DFT results

When Ba2OTe (space group P4/nmm) is calculated with r2SCAN-L, the calculated band-gap energy is 2.04 eV. As measured, Ba2OTe (P4/nmm) has an optical gap of 2.93 eV (for light polarised perpendicular to c, at an unstated temperature, by optical absorption, on a thin flake of a single crystal). We ran DFT (PBEsol) on hexagonal Al3Au2Sr (space group P6/mmm, no. 191) and found that its atomic volume is 19.6 Å³ per atom. We ran PET-MAD-S 1.6 (machine-learned potential) on Nb2MoPd (space group P4/mmm) and found that its incompressibility is 183 GPa. When tetragonal GaInN4Sc2 (space group P4mm, no. 99) is calculated with WC, the calculated Eg (direct) is 0.482 eV.